Computed values

MACE-MPA-0 (machine-learned potential) gives trigonal Ga2NAs [P3m1, no. 156] (-1% uniaxial strain parallel to [11-20]) an energy relative to the unstrained cell of 0.381 meV/atom and a uniaxial stress, positive in tension of -0.691 GPa.

MACE-MPA-0 (machine-learned potential) predicts that LaB6 [Pm-3m] (at 4 GPa) has a lowest optical phonon at the zone centre (negative if imaginary) of 171.7 cm⁻¹.

HSE06 hybrid DFT gives a two-dimensional crystal of MoSSe (remark: doubtful) an ionization energy of 6.43 eV.

DFT (PBE) gives monoclinic Ga3B3N5As [Cm, no. 8] ([100] axis strained by +2.4%, remaining dimensions unchanged) (remark: doubtful: the gap is so narrow that the bands may be crossed or inverted) a theoretical smallest direct gap of 0.127 eV.

DFT (PBE) gives hexagonal Mg6LuSc [P-6m2, no. 187] a density of states within about 0.2 eV of the Fermi level of 0.867 states/eV per atom.

DFT (PBE) predicts that monoclinic HfTi3Si3Ge [Pm, no. 6] (under biaxial strain of +3.6% in the (010) plane, other dimensions fixed) has a mean distance to the nearest neighbour of 2.587 Å, a shortest distance from Ti to its first shell of neighbours of 2.604 Å and a longest distance from Ti to its first shell of neighbours of 2.967 Å.

DFT (PBE) predicts that HfZr3O8 [I-42m] (+1.5% biaxial strain in the (001) plane) has a volume of 11.8 Å³ per atom.

In the lab, AgNbO3 (Pbcm) shows an optical gap of 2.8 eV (roughly, at an unstated temperature, by optical absorption, on a polycrystal). DFT (PBE) predicts that AgNbO3 [Pm-3m] has a theoretical smallest direct gap of 1.604 eV.

DFT (PBE) predicts that trigonal TaVCN [P3m1, no. 156] (under biaxial strain of +4.5% in the (10-10) plane, other dimensions fixed) has a density of states within about 0.2 eV of the Fermi level of 0.790 states/eV per atom, a mean Fermi velocity of 2.471 10⁵ m/s, an energy relative to the unstrained cell of 91.03 meV/atom and a mean in-plane stress, positive in tension of 28.11 GPa.

PBE+D3(BJ) predicts that 1T-hafnium diselenide [P-3m1, no. 164] (4 GPa) (remark: without LO-TO splitting) has a highest zone-center phonon of 233 cm⁻¹.

DFT (PBE) predicts that Tb2FeGa8 [P4/mmm] has a volume of 18.4 Å³ per atom.

DFT-LDA gives tetragonal AgZn [P4/mmm, no. 123] an elastic constant C13 of 127.3 GPa, an elastic constant C33 of 148.9 GPa, an elastic constant C44 of 69.30 GPa and a Poisson's ratio (Hill average) of 0.413.

PET-OMat-S (machine-learned potential) gives trigonal RuCoNiAl6 [P-3m1, no. 164] (P-3m1 configuration, 0% heteroatomic pairs) a volume of 15.7 Å³ per atom.

MACE-MPA-0 (machine-learned potential) predicts that trigonal Ta2NbC3 [P-3m1, no. 164] has a shear modulus (Hill average) of 204.0 GPa, a Young's modulus (Hill average) of 516.2 GPa, an elastic constant C11 of 625.4 GPa, an elastic constant C12 of 218.4 GPa, an elastic constant C13 of 253.6 GPa and an elastic constant C33 of 597.9 GPa.

DFT-LDA predicts that tetragonal Pb2ZnBr6 [I4/mmm, no. 139] has a lowest optical phonon at the zone centre (negative if imaginary) of -54.31 cm⁻¹.

DFT-LDA gives AuAg2Cu2In7 [P2] (at 2 GPa) a density of states within about 0.4 eV of the Fermi level of 0.356 states/eV per atom.